Q: What does GW (G0W0@HSE06) give for vacancy-ordered double perovskite rubidium hexachlorostannate(IV) (Fm-3m) (+2% uniaxial strain along [001], other dimensions held)?
A: The calculated smallest direct gap is 5.675 eV.
As measured, unstrained Rb2SnCl6 (Fm-3m) has an optical gap of 4.42 eV (powder, diffuse reflectance).